Experiment gives InS (orthorhombic, Pnnm) a density of 5.2 g/cm³ (298 K). When InS [C2/m] is calculated with PBE+D3(BJ), the density is 5.303 g/cm³, the mean distance to the nearest neighbour is 2.553 Å, the lattice constant a is 11.69 Å, the lattice constant b is 3.974 Å, the lattice constant c is 4.243 Å and the β of the conventional cell is 111.0 °.
In the lab, GaN (P63mc) shows a density of 6.095 g/cm³ (wurtzite, 300 K) and a = 3.19, c = 5.19 Å (wurtzite, 300 K). When wurtzite GaN [P63mc] is calculated with PBE, the density is 5.897 g/cm³, the mean distance to the nearest neighbour is 1.969 Å, the lattice constant a is 3.221 Å, the lattice constant c is 5.247 Å and the mean distance from the Ga site to its 4 nearest neighbours is 1.971 Å.
We ran LDA on SrLaCuO4 [I4mm] and found that its density is 6.745 g/cm³, its mean distance to the nearest neighbour is 2.067 Å, its lattice constant a is 3.783 Å, its lattice constant c is 12.18 Å and its mean distance from the La site to its 9 nearest neighbours is 2.569 Å.
We ran r2SCAN on Ga4B2N3As3 [Cm] and found that its density is 5.277 g/cm³, its mean distance to the nearest neighbour is 1.933 Å, its lattice constant a is 17.99 Å, its lattice constant b is 2.872 Å, its lattice constant c is 6.922 Å and its β of the conventional cell is 93.23 °.
We ran PBEsol on MgZrH6 [R-3m] and found that its density is 3.756 g/cm³, its mean distance to the nearest neighbour is 1.947 Å, its lattice constant a is 3.324 Å, its lattice constant c is 16.86 Å and its mean distance from the Mg site to its 8 nearest neighbours is 2.025 Å.
When LiInBiCl [P-6m2] is calculated with PBE, the density is 4.450 g/cm³, the mean distance to the nearest neighbour is 2.970 Å, the lattice constant a is 5.144 Å, the lattice constant c is 5.962 Å and the mean distance from the Bi site to its 2 nearest neighbours is 2.970 Å.
We ran PBEsol on MgHgSe2 [P-4m2] and found that its density is 5.793 g/cm³, its mean distance to the nearest neighbour is 2.592 Å, its lattice constant a is 4.303 Å, its lattice constant c is 5.928 Å and its mean distance from the Mg site to its 4 nearest neighbours is 2.571 Å.
We ran r2SCAN on Ba3SrSn2O8 [Amm2] and found that its density is 6.374 g/cm³, its mean distance to the nearest neighbour is 2.216 Å, its lattice constant a is 5.853 Å, its lattice constant b is 5.852 Å, its lattice constant c is 13.16 Å and its mean distance from the Sn site to its 6 nearest neighbours is 2.070 Å.
When AuSn2 (Pbca) is measured, the density is 10.168 g/cm³ (296.9 K, specific gravity of alloy at this composition). When AuSn2 [I4/mmm] is calculated with PBEsol, the density is 10.47 g/cm³, the mean distance to the nearest neighbour is 2.984 Å, the lattice constant a is 3.264 Å, the lattice constant c is 12.93 Å and the mean distance from the Au site to its 12 nearest neighbours is 3.078 Å.
We ran PBEsol on ZrVC2 [P4/mmm] and found that its density is 6.375 g/cm³, its mean distance to the nearest neighbour is 2.188 Å, its lattice constant a is 3.145 Å, its lattice constant c is 4.377 Å and its mean distance from the V site to its 6 nearest neighbours is 2.212 Å.
In the lab, Sb (grey, R-3m) at ambient pressure shows a density of 6.68 g/cm³ (293 K). When Sb [P6/mmm] (at 1 GPa) is calculated with PBE, the density is 7.055 g/cm³, the mean distance to the nearest neighbour is 3.076 Å and the mean distance from the Sb site to its 12 nearest neighbours is 3.652 Å.
We ran PBE+D3(BJ) on AlTaTe4 [P-6m2] and found that its density is 7.713 g/cm³, its mean distance to the nearest neighbour is 2.784 Å, its lattice constant a is 3.713 Å, its lattice constant c is 25.91 Å and its mean distance from the Te site to its 3 nearest neighbours is 2.785 Å.
When SnPbSe2 [Pmn21] is calculated with rev-vdW-DF2, the density is 7.097 g/cm³, the mean distance to the nearest neighbour is 2.829 Å, the lattice constant a is 4.317 Å, the lattice constant b is 11.97 Å, the lattice constant c is 4.380 Å and the mean distance from the Se site to its first shell of neighbours is 3.015 Å.
We ran PBEsol on InAl2N3 [Immm] and found that its density is 5.932 g/cm³, its mean distance to the nearest neighbour is 2.047 Å, its lattice constant a is 2.996 Å, its lattice constant b is 4.329 Å, its lattice constant c is 9.100 Å and its mean distance from the In site to its 6 nearest neighbours is 2.227 Å.
We ran PBE on Au2PdAg [F-43m] and found that its density is 14.61 g/cm³, its mean distance to the nearest neighbour is 2.821 Å, its lattice constant a is 6.515 Å and its mean distance from the Pd site to its 8 nearest neighbours is 2.821 Å.
Experiment gives PbZrO3 (Pm-3m) a density of 7.9826 g/cm³ (cubic perovskite, 520 K, X-ray density from lattice constant) and a = 4.161 Å (cubic perovskite, 520 K). We ran PBE on cubic PbZrO3 (started as Pm-3m) and found that its density is 7.892 g/cm³, its mean distance to the nearest neighbour is 2.262 Å, its lattice constant a is 4.177 Å and its shortest distance from Pb to another atom is 2.954 Å.
When Ga5AlAs6 [Cm] is calculated with PBE, the density is 4.812 g/cm³, the mean distance to the nearest neighbour is 2.484 Å, the lattice constant a is 15.08 Å, the lattice constant b is 4.056 Å, the lattice constant c is 9.681 Å and the β of the conventional cell is 105.9 °.
We ran PBEsol on HfZrMoN3 [Imm2] and found that its density is 9.794 g/cm³, its mean distance to the nearest neighbour is 2.032 Å, its lattice constant a is 2.990 Å, its lattice constant b is 3.805 Å, its lattice constant c is 12.15 Å and its mean distance from the Mo site to its 2 nearest neighbours is 1.903 Å.
We ran PBE on Sn3CGe2 [I-4m2] and found that its density is 5.723 g/cm³, its mean distance to the nearest neighbour is 2.486 Å, its lattice constant a is 4.106 Å, its lattice constant c is 17.68 Å and its mean distance from the Sn site to its first shell of neighbours is 2.486 Å.
When Zr2FeNi3 [R-3m] is calculated with PBEsol, the density is 8.505 g/cm³, the mean distance to the nearest neighbour is 2.561 Å, the lattice constant a is 4.842 Å, the lattice constant c is 11.95 Å and the mean distance from the Ni site to its 12 nearest neighbours is 2.638 Å.
In experiments on HfP (P63/mmc), the density is 9.78 g/cm³ (X-ray). We ran PBE on HfP [Fm-3m] and found that its density is 9.711 g/cm³, its mean distance to the nearest neighbour is 2.616 Å, its lattice constant a is 5.233 Å and its mean distance from the P site to its 6 nearest neighbours is 2.616 Å.
Experimentally, ScAs (Fm-3m) has a = 5.464 Å (diffraction). We ran PBE on rocksalt ScAs and found that its density is 4.815 g/cm³, its mean distance to the nearest neighbour is 2.744 Å, its lattice constant a is 5.489 Å and its mean distance from the Sc site to its 6 nearest neighbours is 2.744 Å.
When InCuO [Pma2] (at 6 GPa) is calculated with PBE, the density is 6.974 g/cm³, the mean distance to the nearest neighbour is 2.028 Å, the shortest distance from O to its first shell of neighbours is 1.831 Å, the longest distance from O to its first shell of neighbours is 1.856 Å and the change in volume is -14.91 %.
Experimentally, GeSe (orthorhombic, Pnma) has a density of 5.6 g/cm³ (298 K). We ran PBEsol on GeSe [P63mc] and found that its density is 4.635 g/cm³, its mean distance to the nearest neighbour is 2.620 Å, its lattice constant a is 4.699 Å, its lattice constant c is 5.681 Å and its shortest distance from Ge to another atom is 2.620 Å.